Calculated properties

[r²SCAN] clinopyroxene FeCaSi₂O₆, -2.25% strain applied along the [001] axis: total magnetic moment per atom = 0.40 μB/atom
[r²SCAN] CrBaF₅ (P2₁2₁2₁, #19): total magnetic moment per atom = 0.43 μB/atom
[GGA-PBEsol] NiPt (R-3m), +1.5% shear strain between [0001] and [11-20]: total magnetic moment per atom = 0.50 μB/atom [expt.: unstrained Ni0.5Pt0.5 (alloy, Fm-3m): saturation moment per atom 0.22 μB (average moment per atom)]
[WC] Mg₂EuSb₂ (P3̄m1, #164), keeping the CaMg₂Sb₂ lattice: total magnetic moment per atom = 1.40 μB/atom [expt.: unstrained Mg2EuSb2 (trigonal CaAl2Si2-type, P-3m1): saturation moment per atom 1.4 μB (single crystal, in a saturating field, 1.8 K, isothermal magnetization up to 5.5 T)]
[GGA-PBE] AlFeY₂O₆ (P4/mmm, #123), at a pressure of 12 GPa: total magnetic moment per atom = 0.15 μB/atom
[GGA-PBEsol] PdAgCo₂ (P2/m, #10), -0.5% strain applied along the [001] axis: total magnetic moment per atom = 0.94 μB/atom
[GGA-PBE] FeLiPO₄ (R3̄, #148), biaxial ε_∥ = +1.5%, (0001) plane (remark: not the ground state): total magnetic moment per atom = 0.00 μB/atom [expt.: unstrained FeLiPO4 (orthorhombic olivine, Pnma): saturation moment per atom 0.6286 μB (single crystal, in a saturating field, 5 K, pulsed-field magnetization)]
[LDA] Co3C (Pnma), -3.6% uniaxial strain along [100]: total magnetic moment per atom = 0.63 μB/atom
[GGA-PBE] GaCo₈Fe₄Si₃ (R3̄m, #166): total magnetic moment per atom = 1.36 μB/atom
[GGA-PBE] CdHgGd (P6₃/mmc, #194): total magnetic moment per atom = 2.45 μB/atom
[PBE+U] Cr₂MnO₄ (I4₁/amd, #141): total magnetic moment per atom = 0.00 μB/atom [expt.: Cr2MnO4 (spinel, Fd-3m): saturation moment per atom 0.166 μB]
[PBE+U] CdCrF5 (C2/c): total magnetic moment per atom = 0.00 μB/atom
[GGA-PBEsol] GaMnSe₂Br (P2/m, #10) (remark: not the ground state): total magnetic moment per atom = 0.96 μB/atom
[GGA-PBE] FeLiC₂O₆ (R32, #155), +1.5% strain applied along the [0001] axis: total magnetic moment per atom = 0.50 μB/atom
[GGA-PBEsol] Re₂K₃OBr₁₀ (I4/mmm, #139), -3% strain along [001], no Poisson relaxation: total magnetic moment per atom = 0.19 μB/atom
[LDA] CrSBr (Pmmn, #59), -1.6% strain applied along the [001] axis: total magnetic moment per atom = 1.00 μB/atom [expt.: unstrained CrSBr (orthorhombic layered van der Waals, Pmmn): saturation moment per atom 0.9167 μB (single crystal, in a saturating field, magnetization)]